First-principles data

formula; space group; system; functional; remark; result; experimental value
NiV8; #139; -; DFT-r2SCAN; -; "a-axis lattice constant 8.749 angstrom; unit cell dimension c 3.028 angstrom"; -
wolframite indium orthoniobate; -; -; RS-DDH; -; "theoretical largest spacing between adjacent energy levels near the Fermi level 5.276 eV; theoretical energy gap between occupied and unoccupied states 5.276 eV"; -
Pt3HfY2Si4; #115; -; TM; -; N(E) within ~0.4 eV of EF 0.342 states/eV per atom; -
Ag2PbMnCl6; R-3; (11-20) surface, 13.3 Å film; r²SCAN+rVV10; -; magnetic moment 0.50 μB/atom; -
SrCa5S6; C2/m; As substituting for S (site 2 of 2), 1 in 24; DFT-PBEsol; -; total spin magnetic moment of the cell 1 μB; -
In2AuAgTe8; #2; -; DFT-HSE06; -; theoretical E_gap 0.00 eV; -
SnPt3La2Si4; #21; lead at the silicon position (PbSi) (site 2 of 3), 1 in 12; mBEEF; -; N(E) within ~0.4 eV of EF 0.326 states/eV per atom; -
Al3InP2As2; #38; -; PET-OMat-S+D3(BJ) (machine-learned potential); -; atomic volume 22.7 Å³ per atom; -
MoV2O6(100) surface; #136; 9.3 Å film; DFT-r2SCAN; -; specific surface energy 0.50 J/m^2; -
TiCo4Ge6; I-42m; (100) surface, 9.1 Å film; DFT-PBEsol; -; work function Φ 4.58 eV; -
Au5Ta(110) surface; #123; 6.2 Å film; DFT-HSE06; -; theoretical E_gap 0.00 eV; -
Ir2Mo5Ti; #115; neutral missing titanium atom (VTi), 32-atom cell; DFT-r2SCAN; -; "mean outward relaxation of the nearest neighbours around the defect -0.048 angstrom; largest displacement of a host atom 0.138 angstrom"; -
monoclinic magnesium wolframate; -; vanadium at the magnesium position, 1 in 4; DFT-r2SCAN; -; "theoretical largest spacing between adjacent energy levels near the Fermi level 2.799 eV; theoretical energy gap between occupied and unoccupied states 0.535 eV"; undoped MgWO4 (wolframite, monoclinic, P2/c): band gap 4.06 eV
AlTiLaGe2(100) surface; #119; 6.1 Å film; DFT-r2SCAN; -; "mean NN distance 2.690 angstrom; distance between the top and bottom atomic planes of the slab 4.469 angstrom; smallest interatomic separation 2.529 angstrom"; -
Ca2Zn11CuGe4; I4/mmm; -; PET-OMat-S (machine-learned potential); -; "shear sound speed (polycrystalline) 2.100 km s⁻¹; θD from the mean sound velocity 270.4 K"; -
Cu4Ba4TeSSe4; #2; -; DFT-r2SCAN; -; E_f -1.29 eV/atom; -
HfTa4C5; I4/m; (001) surface, 8.9 Å film; DFT-HSE06; doubtful: it includes the strain energy of another functional's geometry; specific surface energy 1.71 J/m^2; -
trimanganese silicide; #59; -; DFT-PBEsol; doubtful; "longitudinal sound velocity vl (polycrystalline) 6.023 km s⁻¹; shear sound speed (polycrystalline) 2.993 km s⁻¹; θD from the mean sound velocity 451.1 K"; -
In2Ga2SSe3; P3m1; -; r²SCAN+D3(BJ); doubtful: it includes the strain energy of another functional's geometry; E_f -0.65 eV/atom; -
Ga4SeS3; #12; -; PET-OMat-S+D3(BJ) (machine-learned potential); -; bulk modulus 34 GPa; -
Sc3CuAl2; P4/mmm; (101) surface, 12.3 Å film; DFT-PBEsol; -; work function Φ 3.55 eV; -
TiClI2; #40; -; DFT (LDA); -; "N(E) within ~0.4 eV of EF 1.034 states/eV per atom; spin polarization ratio near the Fermi energy 35.77 %; max. atomic spin moment ms 0.303 μB"; -
Zn2Pt3; -; (0001)-oriented film, about 11 Å thick ({111} on the underlying cubic axes), with Ir for the outermost Pt; DFT-HSE06; -; work function Φ 5.64 eV; -
La3Y2ScTe6; C2/m; neutral Sc-on-Y antisite, 36-atom cell, from the pure elements; DFT-PBEsol; -; defect formation energy 0.51 eV; -
Pd2Zr3Hf(110) surface; #99; 4.7 Å film; DFT-r2SCAN; -; "mean NN distance 2.706 angstrom; distance between the top and bottom atomic planes of the slab 2.644 angstrom; smallest interatomic separation 2.650 angstrom"; -
IrSbS; Pca21; (010) surface, 18.1 Å film; DFT-r2SCAN; -; theoretical smallest valence-to-conduction band gap at the same k-point 0.623 eV; -
MoTaC2; #143; zirconium at the tantalum position (ZrTa) (site 1 of 3), 1 in 9; DFT-HSE06; -; N(E) within ~0.4 eV of EF 0.222 states/eV per atom; -
AlRh2Mg2; #127; neutral rhodium on the aluminum site (RhAl), 40-atom cell, from the pure elements; optB86b-vdW; doubtful: it includes the strain energy of another functional's geometry; defect formation energy 2.37 eV; -
ZnZr4Hf(110) surface; #123; 6.6 Å film; DFT-r2SCAN; -; work function Φ 3.97 eV; -
Ag2Au8Cr(010) surface; #2; 9.8 Å film; DFT-PBEsol; not the ground state; "spin polarization ratio near the Fermi energy 2.97 %; max. atomic spin moment ms 3.666 μB"; -
wurtzstannite CZGeS; -; lead at the copper position (PbCu), 1 in 8; DFT-r2SCAN; -; "a-axis lattice constant 7.457 angstrom; unit-cell edge length b 6.646 angstrom; unit cell dimension c 6.292 angstrom; average distance from the impurity site to the 4 nearest atoms 2.768 angstrom; per-atom volume change ΔV/V0 5.144 %"; -
LiBC2O4F2; #63; chlorine at the oxygen position (ClO) (site 1 of 2), 1 in 16; DFT-HSE06; -; "average distance from the impurity site to its closest neighbour 1.679 angstrom; per-atom volume change ΔV/V0 21.23 %"; -